First-principles data

As measured, CdF2 (Fm-3m) has a highest zone-centre phonon of 315 cm⁻¹ (300 K, Raman scattering). With HSE06+D3, we obtain for cubic CdF2 (remark: without LO-TO splitting) an ω_max(Γ) of 312 cm-1.